thortveitite-type Cd2As2O7 [C2/m] / r²SCAN / V/N 14 Å^3/atom; vs measured: volume = 13.55 Å³/atom (293 K, diffraction)
Y₃IrO₆ [R3̄] / r²SCAN / V/N 13 Å^3/atom
antifluorite Na2Se [Fm-3m] / r2SCAN+rVV10 / V/N 26 Å^3/atom; vs measured: volume = 26.31 Å³/atom (diffraction)
ordered Bi₂Te₁.₅Se₁.₅ [R3m] / r2SCAN+rVV10 / V/N 32 Å^3/atom
BaMn₂(P₂O₇)₂ [P1̄] / r2SCAN+U / V/N 13 Å^3/atom
CuRuF₆ [P1̄] / r²SCAN / V/N 12 Å^3/atom
NaBa₄CuO₄(CO₃)₂ [I4̄2m] / r²SCAN / V/N 15 Å^3/atom
Ag₂RhF₆ [P4₂/mnm] / r²SCAN / V/N 15 Å^3/atom
FeVF₆ [R3̄] / r2SCAN+U / V/N 13 Å^3/atom
Ba₆Fe₈S₁₅ [I4/m] / r²SCAN / V/N 23 Å^3/atom; vs measured: volume = 23.01 Å³/atom (diffraction)
beta-Er₂Si₂O₇ / r²SCAN / V/N 13 Å^3/atom; vs measured: Er2Si2O7 (P21/c): volume = 12.69 Å³/atom (diffraction)
MgZn2WN4 [I-42m] / r²SCAN / V/N 12 Å^3/atom
YbCuAs₂ [P4/nmm] / r²SCAN / V/N 18 Å^3/atom; vs measured: volume = 17.98 Å³/atom (diffraction)
Sr₅V₃O₁₃ [P6₃/m] / r²SCAN / V/N 16 Å^3/atom
KCu3S2 [C2/m] / r²SCAN / V/N 18 Å^3/atom; vs measured: volume = 18.23 Å³/atom (diffraction)
U₂OsC₂ [I4/mmm] / r²SCAN / V/N 15 Å^3/atom